Within HSE06, a neutral Te vacancy (site 3 of 5) in Ge8SSe2Te5 [P1] (48-atom cell) is found to have a computed widest gap near the Fermi level of 0.299 eV and a computed gap between filled and empty levels of 0.299 eV.
The point defect Ga_Si in HfSn₂SiO₈ [I-4m2, no. 119] (1/4 substitution) was studied in r²SCAN+D3(BJ)-ATM, where its computed widest gap near the Fermi level equals 3.019 eV and its computed gap between filled and empty levels equals 0.000 eV.
The neutral point defect V_Ba in K₂BaThS₄ [P2/m, no. 10] (32 atoms/cell) was studied in PBEsol (remark: doubtful: the moment doesn't fit the electron count, so bands are partly filled on this k-mesh), where its computed widest gap near the Fermi level equals 2.308 eV and its computed gap between filled and empty levels equals 0.000 eV.
Measurements on undoped ZnSnO3 (R3c) find a band gap of 3.4 eV. The point defect Ag_Zn in LiNbO3-type ZnSnO₃ (1/8 substitution) was studied in OFR2, where its computed widest gap near the Fermi level equals 0.411 eV and its computed gap between filled and empty levels equals 0.000 eV.
The neutral point defect Te_Pb (site 3 of 7) in Pb₇S₃Se₃Te [Cm, no. 8] (42 atoms/cell) was studied in HSE12+SOC, where its computed widest gap near the Fermi level equals 0.489 eV and its computed gap between filled and empty levels equals 0.489 eV.
Measurements on undoped Bi0.5Na0.5TiO3 (rhombohedral perovskite, R3c) find a band gap of 3.3 eV. Within HSE06, the neutral point defect V_Ti in NaBiTi₂O₆ [P4mm, no. 99] (40 atoms/cell) is found to have a computed widest gap near the Fermi level of 3.920 eV and a computed gap between filled and empty levels of 3.920 eV.
ordered In₀.₂₅Al₀.₇₅N [Pm, no. 6] was studied in HSE06, where its computed widest gap near the Fermi level equals 3.458 eV and its computed gap between filled and empty levels equals 3.458 eV.
Within HSE06, the neutral point defect Liᵢ in Tl₂CrFeF₆ [I4/mmm, no. 139] (30 atoms/cell) (remark: doubtful: the moment doesn't fit the electron count, so bands are partly filled on this k-mesh) is found to have a computed widest gap near the Fermi level of 2.385 eV, a computed gap between filled and empty levels of 0.000 eV, a net spin moment of the cell of 23.75 μB and a largest spin moment on one atom of 3.746 μB.
Within GW (G₀W₀@r²SCAN), Se substituting for S (3-fold site) in AgAuS2 [P21/c] (12.5% Se) (remark: doubtful: the k-points may have missed a band edge, or a crossing of bands) is found to have a computed widest gap near the Fermi level of 1.221 eV and a computed gap between filled and empty levels of 1.221 eV.
The neutral point defect V_Sb in Cs₂AuSb [Cmcm, no. 63] (32 atoms/cell) was studied in HSE06, where its computed widest gap near the Fermi level equals 0.871 eV, its net spin moment of the cell equals 1 μB and its largest spin moment on one atom equals 0.028 μB.
As measured, GaP0.75As0.25 (alloy, F-43m) has a band gap of 2.12 eV (300 K, indirect, single-crystal epitaxial film, optical measurement). Within HSE06, the neutral point defect Hᵢ in ordered GaP₀.₇₅As₀.₂₅ [Cc, no. 9] (32 atoms/cell) is found to have a computed widest gap near the Fermi level of 1.468 eV and a computed gap between filled and empty levels of 0.000 eV.
Within HSE06, a neutral Mn vacancy in Rb3Mn2Br7 [I4/mmm] (24-atom cell) (remark: not the ground state) is found to have a computed widest gap near the Fermi level of 1.673 eV, a computed gap between filled and empty levels of 0.000 eV, a net spin moment of the cell of 13 μB and a largest spin moment on one atom of 4.399 μB.
Within HSE06, Br substituting for Te (site 1 of 4) in MgCd4SeTe4 [Cm] (1 in 12) is found to have a computed widest gap near the Fermi level of 1.591 eV and a computed gap between filled and empty levels of 0.000 eV.
CsK2ScP2O8 [P-3m1] was studied in HSE06, where its computed widest gap near the Fermi level equals 6.158 eV and its computed gap between filled and empty levels equals 6.158 eV.
In experiments on Si (Ia-3), the band gap is 0.03 eV (BC8, direct). Within M06-SX, Si [Ia-3, no. 206] is found to have a computed widest gap near the Fermi level of 0.293 eV and a computed gap between filled and empty levels of 0.293 eV.
Measurements on PbCl2 (orthorhombic, Pnma) find a band gap of 4.88 eV (298 K). PbCl₂ [Fm-3m, no. 225] was studied in DSH, where its computed widest gap near the Fermi level equals 5.204 eV and its computed gap between filled and empty levels equals 5.204 eV.